Computed values

ThB₆ in Pm3̄m, no. 221
functional: r2SCAN
calculated band-gap energy: 0.0 eV
measured: band gap = 0 eV (CaB6 type, a metal, no gap)

fluorite-type SrCl₂
functional: r²SCAN+rVV10
crystallographic density Dx: 3.14 g/cm³
ΔE vs. competing phases: 9 meV/atom
cohesion energy: 4.45 eV/atom
measured: density = 3.052 g/cm³ (fluorite, 300 K, X-ray density), cohesive energy = 302.7 kcal/mol (298 K)

NiSi in I4/mcm, no. 140, spin polarization neglected
functional: r2SCAN
atomic volume: 16 A^3/atom
measured: NiSi (Pnma): volume = 12.09 Å³/atom (diffraction)

HgCl in Cmcm
functional: r²SCAN+rVV10
crystallographic density Dx: 7.43 g/cm³
ΔE vs. competing phases: -88 meV/atom
cohesion energy: 1.77 eV/atom
measured: Hg2Cl2 (I4/mmm): cohesive energy = 631.21 kJ/mol (enthalpy of atomisation at 298.15 K); Hg2Cl2 (calomel, tetragonal, I4/mmm): density = 7.15 g/cm³

Mg3Ni2Cu3Sb3 in P3m1
functional: r2SCAN
crystallographic density Dx: 6.42 g/cm³
ΔE vs. competing phases: 171 meV/atom
cohesion energy: 3.23 eV/atom
total density of states (TDOS) at EF: 0.21 per eV per atom

α-NaSbS₂
functional: r2SCAN
calculated band-gap energy: 1.2 eV
measured: band gap = 1.73 eV (monoclinic, powder, 300 K, UV-Vis diffuse reflectance)

Li₅Fe₂O₇ in Cc, no. 9
functional: r²SCAN+U
net magnetic moment μ: 0.0 μ_B/atom

Li2ZnF4 in Imma
functional: r2SCAN
calculated band-gap energy: 5.8 eV